Calculations on Hg₂Zn₄S₅Se (space group P3m1, trigonal) with Stillinger-Weber (force field) yield a volume of 21.8 Å³/atom. Calculations on magnesium iron hydride (space group Fm3̄m, cubic) with LDA yield a calculated smallest direct gap of 1.790 eV. With HSE06, we obtain for Cd3Be2Se5 (space group Imm2) a calculated smallest direct gap of 2.230 eV. Measurements on unstrained AgGaSe2 (I-42d) find a band gap of 1.8 eV (powder, optical band gap). With r2SCAN, we obtain for chalcopyrite AGSe (space group I4̄2d, tetragonal) ([110]–[001] shear strain: +1.5%) a calculated band gap of 0.81 eV. Calculations on PdLaP (space group P6₃/mmc, hexagonal) with PET-OMAD-S (machine-learned potential) yield an elastic constant C44 of 41.33 GPa, a Poisson's ratio (Hill average) of 0.318, a longitudinal speed of sound in a polycrystal of 4.756 km/s, a transverse speed of sound in a polycrystal of 2.455 km/s and an elastic Debye temperature of 299.6 K. With WC, we obtain for AlBiO3 (space group C2/m) a volume of 12.2 Å³/atom. With HSE06, we obtain for Sr2PtAl (space group R3m) (+2.4% biaxial strain in the (0001) plane) a density of states within about 0.2 eV of the Fermi level of 0.682 states/eV per atom, a mean Fermi velocity of 5.335 10⁵ m/s and a mean in-plane stress, positive in tension of 1.730 GPa. Calculations on U2N2Se (space group P-3m1) with PBEsol (remark: without LO-TO splitting) yield a top optical phonon of 424 cm-1. With PBEsol, we obtain for strontium aluminum niobate (space group P4/mmm, tetragonal) (P4/mmm site ordering, fraction of unlike pairs = 33%) a volume of 12.0 Å³/atom. Calculations on Mg2SbAs3 (space group Cmc21) (at 2 GPa) with HSE06 yield a volume of 26.5 Å³/atom. With r2SCAN, we obtain for Ba2VO3H (space group Immm) (at 6 GPa) a calculated band gap of 1.04 eV. Calculations on Pd₃Tl₂Se₄ (space group Fmmm, orthorhombic) with MACE-MPA-0 (machine-learned potential) (remark: doubtful: it relaxed to a cell whose proportions differ from the given one's by over 8%) yield an energy of formation of -0.38 eV/atom.